Task: estimate the r2SCAN result for calcium cobalt selenide (CaCo2Se4) (#227).
Answer: average volume per atom 21.5 Å³/atom

Q: What does PBE+U give for KCuNiF5 (Imma)?
A: The average volume per atom is 14.5 Å³/atom.

Q: What does PBEsol give for ZrTi2N3 (I4/mmm) (-1% biaxial strain in the (001) plane)?
A: The average volume per atom is 10.1 Å³/atom.

Task: estimate the Stillinger-Weber (force field) result for Cd5S3Se2 (R3m) (+2% biaxial strain in the (0001) plane).
Answer: average volume per atom 26.7 Å³/atom

Task: estimate the rev-vdW-DF2 result for NiBrI (#160) (biaxial ε∥ = +1%, (0001) plane).
Answer: average volume per atom 25.8 Å³/atom

Task: estimate the PET-MAD-S 1.6 (machine-learned potential) result for alpha-Ge3N4 (biaxial ε∥ = +3%, (0001) plane).
Answer: average volume per atom 12.9 Å³/atom

Q: What does PBEsol give for Zr4TaNbMo2N8 (Fmm2)?
A: The average volume per atom is 10.9 Å³/atom.

Task: estimate the PBE result for ordered CdS0.75Se0.25 (#38) (under uniaxial strain of -1.5% in the [010] direction).
Answer: average volume per atom 26.9 Å³/atom

Q: What does PBEsol give for cesium rubidium tin iodide (CsRbSnI6) (#216) (under uniaxial strain of +0.75% in the [111] direction)?
A: The average volume per atom is 42.5 Å³/atom.

Task: estimate the PBE result for permingeatite (Cu3SbSe4) (biaxial ε∥ = +2%, (001) plane).
Answer: average volume per atom 24.5 Å³/atom
When unstrained Cu3SbSe4 (I-42m) is measured, the volume is 22.59 Å³/atom (diffraction).

Q: What does PBEsol give for ordered Hf0.25Zr0.75C (#221)?
A: The average volume per atom is 12.6 Å³/atom.

Task: estimate the PBE result for PbTi2SnS6 (P4/mmm).
Answer: average volume per atom 21.5 Å³/atom

Q: What does r2SCAN give for ZnBe3S2Te2 (#160)?
A: The average volume per atom is 19.8 Å³/atom.

Task: estimate the PBEsol result for LaSO (#64).
Answer: average volume per atom 18.9 Å³/atom
When it is measured, the volume is 19.43 Å³/atom (diffraction).

Task: estimate the PET-MAD-S 1.6 (machine-learned potential) result for Zn5S2Se2Te (#160) (biaxial ε∥ = +0.8%, (10-10) plane).
Answer: average volume per atom 22.8 Å³/atom

Q: What does PET-MAD-S 1.6 (machine-learned potential) give for titanium oxide (TiO2) (#154) (under uniaxial strain of +1.6% in the [1-100] direction)?
A: The average volume per atom is 19.8 Å³/atom.
In the lab, unstrained TiO2 (P42/mnm) shows a volume of 10.41 Å³/atom (diffraction).